Calculated properties

With HSE06 hybrid DFT, we obtain for ZnTl2SnSb4 (I-42m) a calculated band gap of 0.0 eV.
With r²SCAN+SOC, we obtain for CuGaI$_{4}$ (I$\bar{4}$) (under 0.5 GPa) a volume of 36 Å³ per atom. Measurements on CuGaI4 (I-4) at ambient pressure find a volume of 35.91 Å³/atom (diffraction).
Calculations on HfTaN (Cmmm) (lattice fixed to that of HfZrN) with r2SCAN meta-GGA yield a calculated band gap of 0.0 eV.
Calculations on ordered Cd$_{0.5}$Hg$_{0.5}$Se (Cm) with N12 yield a lowest optical phonon at the zone centre (negative if imaginary) of 20.55 cm⁻¹.
With vdW-DF-cx, we obtain for Sc$_{2}$MoO$_{6}$ (I$\bar{4}$2m) a hole mass (harmonic mean over directions) of 1.964 m_e.
Calculations on stannite-type Cu$_{2}$HgGeS$_{4}$ (under biaxial strain of -1% in the (110) plane) with HSE06 hybrid DFT yield a calculated smallest direct gap of 1.180 eV, an energy relative to the unstrained cell of 1.689 meV/atom and a mean in-plane stress, positive in tension of -1.346 GPa. Measurements on unstrained Cu2HgGeS4 (high-temperature orthorhombic, Pmn21) find a band gap of 1.6 eV.
Calculations on Ba$_{6}$SnS$_{8}$ (Fm$\bar{3}$m) with r2SCAN meta-GGA yield an electron effective mass of 0.42 electron masses.
With DFT (PBEsol), we obtain for NaAgTe (P6$_{3}$/mmc) a formation energy of -0.5 eV per atom.
With r2SCAN meta-GGA, we obtain for CuAu-ordered Ga$_{0.5}$Al$_{0.5}$N an energy relative to the R3m structure of -4.16 meV/atom.
With DFT (PBEsol), we obtain for Sr$_{2}$Nb$_{2}$O$_{7}$ (C2/m) (remark: without LO-TO splitting) a highest zone-center phonon of 855 cm⁻¹. In the lab, Sr2Nb2O7 (Cmc21) shows a highest zone-centre phonon of 864.9 cm⁻¹ (300 K, Raman scattering).
With HSE06 hybrid DFT, we obtain for SrPt$_{3}$Ga$_{2}$ (P6/mmm) (remark: without LO-TO splitting) a highest zone-center phonon of 241 cm⁻¹.
With DFT-LDA, we obtain for ordered Sc$_{0.25}$Al$_{0.75}$N (Amm2) (under uniaxial strain of -0.8% in the [010] direction) a calculated band gap of 2.8 eV.
Calculations on Ta$_{2}$VRu$_{3}$Co$_{3}$Pt$_{3}$ (P$\bar{1}$) with DFT (PBEsol) yield a volume of 13 Å³ per atom.
Calculations on BeHg$_{4}$S$_{4}$Te (R3m) with r²SCAN+D4 yield a volume of 25 Å³ per atom.
Calculations on GaAl$_{2}$N$_{2}$Sb (P2$_{1}$) with PET-OMAD-S (machine-learned potential) yield a shear modulus (Hill average) of 61.38 GPa, a Young's modulus (Hill average) of 157.4 GPa, a Poisson's ratio (Hill average) of 0.282, a longitudinal speed of sound in a polycrystal of 6.302 km/s, a transverse speed of sound in a polycrystal of 3.472 km/s and an elastic Debye temperature of 468.5 K.
Calculations on Ba3Ga2O6 (I4/mmm) with TASK yield a hole mass (harmonic mean over directions) of 1.212 m_e.
Calculations on CdZnSeTe (P3m1) with DFT (PBEsol) yield a lowest optical phonon at the zone centre (negative if imaginary) of 23.50 cm⁻¹.
With MACE-MPA-0 (machine-learned potential), we obtain for Nb$_{3}$Rh (Pm$\bar{3}$n) (under biaxial strain of -1% in the (111) plane) a lowest optical phonon at the zone centre (negative if imaginary) of 103.3 cm⁻¹.
With r2SCAN meta-GGA, we obtain for TaVPt$_{2}$ (P4/mmm) a volume of 15 Å³ per atom.
Calculations on Ti2ZrRh (P4/mmm) with HSE06 hybrid DFT yield a density of states within about 0.2 eV of the Fermi level of 0.698 states/eV per atom, a mean Fermi velocity of 3.245 10⁵ m/s, a shear modulus (Hill average) of 51.00 GPa, a Young's modulus (Hill average) of 136.7 GPa, an elastic constant C11 of 190.5 GPa and an elastic constant C12 of 153.0 GPa.
With HSE06+D3(BJ), we obtain for MgBiSbF$_{8}$ (Cm) a calculated band gap of 5.8 eV.
With PET-OMAD-S (machine-learned potential), we obtain for MoRuHg (I4mm) (on the lattice of MoRuAu) a lowest optical phonon at the zone centre (negative if imaginary) of 162.0 cm⁻¹.
Calculations on rhombohedral LaFeO$_{3}$ with DFT (PBEsol) yield a density of states within about 0.4 eV of the Fermi level of 0.545 states/eV per atom, a spin polarisation near the Fermi level of -62.58 % and a largest spin moment on one atom of 2.499 μB. Experiment gives LaFeO3 (orthorhombic perovskite, Pnma) an ordered moment of 3.9 μB (for Fe).
Calculations on Pb2CdSnTe4 (P4mm) with r2SCAN meta-GGA yield a lattice constant a of 4.534 Å, a lattice constant c of 12.71 Å, a density of 7.351 g/cm³, a mean distance to the nearest neighbour of 3.086 Å, a shortest distance from Pb to its first shell of neighbours of 3.205 Å and a longest distance from Pb to its first shell of neighbours of 3.388 Å.